Computed values

Sn substituting for P (site 2 of 2) in Ga6P5As (P31m) (1 in 15) was studied in PBEsol+D3, where its calculated largest energy gap near the Fermi level equals 0.738 eV and its calculated energy gap between occupied and unoccupied states equals 0.000 eV.
Within HSE, a neutral chromium monovacancy (site 2 of 2) in ZnCr2SnO6 (#146) (supercell of 40 atoms) is found to have a calculated largest energy gap near the Fermi level of 2.214 eV, a calculated energy gap between occupied and unoccupied states of 2.214 eV, a net spin magnetic moment per cell of 18 μ_B and a maximum atom-resolved spin moment of 2.626 μ_B.
A neutral palladium monovacancy in Rb2PdSSe (#44) (supercell of 35 atoms) was studied in HSE (remark: doubtful: the run may have ended in a false, metastable or unconverged electronic or spin state), where its calculated largest energy gap near the Fermi level equals 1.252 eV, its calculated energy gap between occupied and unoccupied states equals 1.252 eV and its net spin magnetic moment per cell equals 2 μ_B.
Within r2SCAN+rVV10, a substitutional titanium impurity at the indium site (next to 4 P) in In4AlP3Sb2 (#119) (site fraction 1/12) is found to have a calculated largest energy gap near the Fermi level of 0.244 eV and a calculated energy gap between occupied and unoccupied states of 0.244 eV.
KCdCl3 (Imma) was studied in HSE, where its calculated largest energy gap near the Fermi level equals 3.691 eV and its calculated energy gap between occupied and unoccupied states equals 3.691 eV.
Sr8Sn4PO15 (Cmm2) was studied in r2SCAN+D3(BJ), where its calculated largest energy gap near the Fermi level equals 1.235 eV and its calculated energy gap between occupied and unoccupied states equals 0.091 eV.
Within HSE, Al3AsSb2 (I-4m2) is found to have a calculated largest energy gap near the Fermi level of 1.659 eV and a calculated energy gap between occupied and unoccupied states of 1.659 eV.
Sn3Ge9Si2 (P1) was studied in HSEsol, where its calculated largest energy gap near the Fermi level equals 0.447 eV and its calculated energy gap between occupied and unoccupied states equals 0.447 eV.
Within r²SCAN, a substitutional copper impurity at the beryllium site (site 2 of 2) in BeP2 (#15) (site fraction 1/8) is found to have a calculated largest energy gap near the Fermi level of 0.575 eV and a calculated energy gap between occupied and unoccupied states of 0.000 eV.
Au substituting for Cu (site 2 of 2) in Cu2ZnSnS4 (I-4) (1 in 8) was studied in HSE (remark: doubtful), where its calculated largest energy gap near the Fermi level equals 1.233 eV.
A substitutional oxygen impurity at the fluorine site (2-fold site) in LiTl4F5 (#87) (site fraction 1/15) was studied in HSE (remark: doubtful: the moment doesn't fit the electron count, so bands are partly filled on this k-mesh), where its calculated largest energy gap near the Fermi level equals 2.452 eV, its calculated energy gap between occupied and unoccupied states equals 0.000 eV, its net spin magnetic moment per cell equals 0.500 μ_B and its maximum atom-resolved spin moment equals 0.172 μ_B.
Within GW (G₀W₀@r2SCAN), InGaAl3Sb5 (#1) is found to have a calculated largest energy gap near the Fermi level of 1.337 eV and a calculated energy gap between occupied and unoccupied states of 1.337 eV.
Within HSE, the neutral oxygen interstitial in BaCuAs (#198) (supercell of 24 atoms) is found to have a calculated largest energy gap near the Fermi level of 0.822 eV and a calculated energy gap between occupied and unoccupied states of 0.000 eV.
Within GGA-PBEsol, Tl2HgSnSe4 (#121) is found to have a calculated largest energy gap near the Fermi level of 0.304 eV and a calculated energy gap between occupied and unoccupied states of 0.304 eV. Experiment gives Tl2HgSnSe4 (I-42m) a band gap of 1.26 eV.
MgPtO3 (#161) was studied in DD-RSH-CAM, where its calculated largest energy gap near the Fermi level equals 3.167 eV and its calculated energy gap between occupied and unoccupied states equals 3.167 eV.
Neutral interstitial sulfur in BaZnS2O8 (#147) (supercell of 36 atoms) was studied in r2SCAN+D3(BJ)-ATM, where its calculated largest energy gap near the Fermi level equals 3.896 eV and its calculated energy gap between occupied and unoccupied states equals 3.896 eV.
A substitutional rhenium impurity at the gallium site in delafossite CuGaO2 (#166) (dopant: Re, 25%) was studied in HSE (remark: doubtful: the moment doesn't fit the electron count, so bands are partly filled on this k-mesh), where its calculated largest energy gap near the Fermi level equals 1.575 eV, its calculated energy gap between occupied and unoccupied states equals 0.000 eV, its net spin magnetic moment per cell equals 2.25 μ_B and its maximum atom-resolved spin moment equals 1.477 μ_B. As measured, undoped CuGaO2 (R-3m) has a band gap of 2.55 eV (powder, optical absorption).
A substitutional boron impurity at the aluminum site in Ga3AlAs2Sb2 (#35) (site fraction 1/4) was studied in r2SCAN+SOC, where its calculated largest energy gap near the Fermi level equals 0.298 eV and its calculated energy gap between occupied and unoccupied states equals 0.298 eV.
Ge substituting for P in PH4I (P4/nmm) (1 in 8) was studied in HSE06+D3(BJ), where its calculated largest energy gap near the Fermi level equals 4.690 eV, its calculated energy gap between occupied and unoccupied states equals 0.000 eV, its net spin magnetic moment per cell equals 1 μ_B and its maximum atom-resolved spin moment equals 0.092 μ_B.
Cd3SeTe2 (#9) was studied in r²SCAN, where its calculated largest energy gap near the Fermi level equals 1.045 eV and its calculated energy gap between occupied and unoccupied states equals 1.045 eV.
A neutral cadmium-on-zinc antisite defect (site 2 of 2) in MgCdZn6O8 (#156) (supercell of 32 atoms) was studied in HSE, where its calculated largest energy gap near the Fermi level equals 2.317 eV and its calculated energy gap between occupied and unoccupied states equals 2.317 eV.
Within r²SCAN, LuScCu2O2Se2 (#99) is found to have a calculated largest energy gap near the Fermi level of 1.488 eV and a calculated energy gap between occupied and unoccupied states of 1.488 eV.
The neutral lithium interstitial in SiCl2 (#62) (supercell of 24 atoms) was studied in HSE06+D3(BJ), where its calculated largest energy gap near the Fermi level equals 2.615 eV and its calculated energy gap between occupied and unoccupied states equals 0.000 eV.
Within r2SCAN0, Mo substituting for Bi in Ca2AlBiO6 (P21/c) (1 in 4) is found to have a calculated largest energy gap near the Fermi level of 2.126 eV, a calculated energy gap between occupied and unoccupied states of 1.936 eV, a net spin magnetic moment per cell of 1 μ_B and a maximum atom-resolved spin moment of 0.185 μ_B.
Within LDA, a substitutional selenium impurity at the oxygen site in Ra2ScSbO6 (#225) (dopant: Se, 4.17%) is found to have a calculated largest energy gap near the Fermi level of 2.294 eV and a calculated energy gap between occupied and unoccupied states of 2.294 eV.
A neutral potassium monovacancy (site 1 of 2) in K3In2Br5 (#139) (supercell of 30 atoms) was studied in r²SCAN, where its calculated largest energy gap near the Fermi level equals 1.936 eV and its calculated energy gap between occupied and unoccupied states equals 0.000 eV.
CsPbCO3F (#187) was studied in CAM-B3LYP, where its calculated largest energy gap near the Fermi level equals 8.127 eV and its calculated energy gap between occupied and unoccupied states equals 8.127 eV. Experimentally, it has a band gap of 4.15 eV.
Within vdW-DF-cx, orthorhombic ZnSiN2 (#33) is found to have a calculated largest energy gap near the Fermi level of 3.602 eV and a calculated energy gap between occupied and unoccupied states of 3.602 eV.
A substitutional gallium impurity at the germanium site in orthorhombic MgGeN2 (site fraction 1/8) was studied in HSEsol, where its calculated largest energy gap near the Fermi level equals 3.253 eV, its calculated energy gap between occupied and unoccupied states equals 0.699 eV, its net spin magnetic moment per cell equals 1 μ_B and its maximum atom-resolved spin moment equals 0.432 μ_B. In the lab, MgGeN2 (Pna21) shows a band gap of 4.28 eV (film, optical transmittance).
W2MoS6 (P1) was studied in HSE06+D3(BJ), where its calculated largest energy gap near the Fermi level equals 1.528 eV and its calculated energy gap between occupied and unoccupied states equals 1.528 eV.
A substitutional tellurium impurity at the antimony site in Sr2SbBr (#166) (site fraction 1/7) was studied in GGA-PBEsol, where its calculated largest energy gap near the Fermi level equals 0.947 eV and its calculated energy gap between occupied and unoccupied states equals 0.000 eV.
Within HSE, a neutral magnesium monovacancy in MgAgP (#216) (supercell of 24 atoms) is found to have a calculated largest energy gap near the Fermi level of 0.646 eV and a calculated energy gap between occupied and unoccupied states of 0.000 eV.